{"formula": "MoSi2-type Hf2Cu", "sg": "I4/mmm", "xc": "BEEF-vdW, with its ensemble's spread", "E_f [eV/atom]": -0.2}
{"formula": "NaVSi2O6", "sg": "C2/c", "xc": "B3LYP", "remark": "in its own antiferromagnetic order", "magnetization M [Bohr magnetons per atom]": 0.0}
{"formula": "cubic Fe2MnGa", "sg": "Fm-3m", "xc": "PBE+D3", "length of lattice vector a [angstrom]": 5.641}
{"formula": "monoclinic Pb2O3", "sg": "P21/c", "case": "geometry optimized with r2SCAN", "xc": "B3LYP", "calculated band-gap energy [eV]": 2.4}
{"formula": "orthorhombic BiMn2O5", "sg": "Pbam", "xc": "revPBE", "electronic part of the relative permittivity (εel)": 9.19}
{"formula": "alpha-CoI2", "sg": "P-3m1", "xc": "r2SCAN0", "length of lattice vector a [angstrom]": 4.073, "c [angstrom]": 6.969, "experimental value": "a = 3.96, c = 6.65 Å (CdI2 type)"}
{"formula": "monoclinic NbF5", "sg": "C2/m", "xc": "rVV10", "length of lattice vector a [angstrom]": 9.498, "lattice parameter b [angstrom]": 14.373, "c [angstrom]": 4.977, "lattice angle β [deg]": 98.28, "experimental value": "a = 9.627, b = 14.456, c = 5.128 Å (293 K, powder XRD, on the paper's own axes)"}
{"formula": "MnWO4", "sg": "P2/c", "case": "on the r2SCAN+U structure", "xc": "GLLB-SC", "calculated min. direct gap [eV]": 4.18}
{"formula": "RbCuZrSe3", "sg": "Cmcm", "xc": "HSE06", "calculated min. direct gap [eV]": 1.05, "experimental value": "band gap = 0.95 eV (diffuse reflectance)"}
{"formula": "NaCl-type GdAs", "xc": "BEEF-vdW", "E_f [eV/atom]": -1.5, "experimental value": "formation enthalpy = -74.4 kcal/mol, or -1.61 eV/atom (NaCl structure)"}
{"formula": "K2Ce(PO4)2", "sg": "I41/amd", "xc": "optB88-vdW", "V/N [A^3/atom]": 16, "experimental value": "volume = 15.86 Å³/atom (diffraction)"}
{"formula": "orthorhombic Cu3PS4", "sg": "Pmn21", "case": "geometry optimized with r2SCAN", "xc": "DD-r2SCANH with spin-orbit coupling", "calculated band-gap energy [eV]": 2.2}
{"formula": "tetragonal CoSb2O6", "sg": "P42/mnm", "xc": "r2SCAN+D3", "E_f [eV/atom]": -1.6}
{"formula": "monoclinic Bi4O3(BO3)2", "sg": "P21/c", "xc": "r2SCAN+rVV10, corrected for spin-orbit coupling", "calculated min. direct gap [eV]": 2.80, "experimental value": "band gap = 3.02 eV"}
{"formula": "cubic KMnF3", "xc": "r2SCAN+D3", "length of lattice vector a [angstrom]": 4.174, "experimental value": "a = 4.186 Å (cubic perovskite, 293 K)"}
{"formula": "HfGeO4", "sg": "I41/a", "xc": "r2SCAN+rVV10", "E_f [eV/atom]": -2.9}